Calculated properties

* LuZrNS2 in P21/c, no. 14, compare: mixture: GGA-PBEsol GGA-PBEsol atomic volume 17.25 Å³/atom, PBEsol formation enthalpy ΔH_f at 0 K -1.878 eV/atom
* Sr2ThO4 in Pbam, no. 55, compare: mixture: GGA-PBEsol GGA-PBEsol atomic volume 16.65 Å³/atom, PBEsol formation enthalpy ΔH_f at 0 K -3.272 eV/atom
* MgNb2N4 in Cc, compare: mixture: GGA-PBEsol GGA-PBEsol atomic volume 12.19 Å³/atom, PBEsol formation enthalpy ΔH_f at 0 K -1.012 eV/atom
* TmRu3B2 in P6/mmm, no. 191, compare: mixture: GGA-PBEsol (remark: 4f levels left out) GGA-PBEsol atomic volume 12.70 Å³/atom, PBEsol formation enthalpy ΔH_f at 0 K -0.489 eV/atom; vs experimental value: volume = 12.97 Å³/atom (diffraction)